Crystal & Space group & System & Functional & Average volume per atom [Å³ per atom] & expt. \\
\hline
Li3AgSc8Ni4 & I4/mmm & - & PBEsol & 17.7 & - \\
fluorite-type SnO$_{2}$ & Fm$\bar{3}$m & - & LDA & 11.0 & SnO2 (P42/mnm): volume 11.91 Å³/atom (diffraction) \\
rhombohedral CaRuPb$_{2}$O$_{6}$ & R$\bar{3}$ & +4.5% uniaxial strain along [1-100] & PBEsol & 13.7 & - \\
trigonal Rb$_{2}$SnPbAsBi & P3m1 & P3m1 order with 50% unlike pairs & HSE06 & 38.4 & - \\
B19 WIr & Pmma & - & CHGNet 0.3.0 (machine-learned potential) & 15.2 & volume 14.78 Å³/atom (diffraction) \\
monoclinic BaGe$_{2}$O$_{3}$ & C2/c & at 2 GPa & r2SCAN & 18.1 & - \\
monoclinic La$_{3}$Y$_{3}$P$_{2}$As$_{4}$ & C2 & +1.5% uniaxial strain along [010] & PBEsol & 25.7 & - \\
tetragonal Ti$_{5}$Fe$_{4}$Ni & P4/mmm & - & PBEsol & 12.5 & - \\
tetragonal HgPt$_{5}$Pd$_{2}$ & I4/mmm & - & MACE-MPA-0 (machine-learned potential) & 16.1 & - \\
orthorhombic WNb$_{2}$MoAs$_{4}$ & Pmm2 & - & PET-OMAD-S (machine-learned potential) & 16.4 & - \\
Ga3In3As4Sb2 & P3m1 & - & PET-OMAD-S (machine-learned potential) & 27.4 & - \\
Chevrel-phase Mo$_{3}$Te$_{4}$ & - & - & PBEsol & 24.7 & volume 24.94 Å³/atom (293 K, diffraction) \\
LuGe & Cmcm & - & HISS & 21.1 & - \\
tetragonal Cs$_{2}$Cd$_{2}$PBi & P4mm & - & HSE06 & 34.4 & - \\
SrAgIn & P-62m & - & PET-MAD-S 1.6 (machine-learned potential) & 27.2 & - \\
trigonal Ni$_{2}$PtCu$_{4}$Al$_{3}$ & P3m1 & - & SG4 & 13.7 & - \\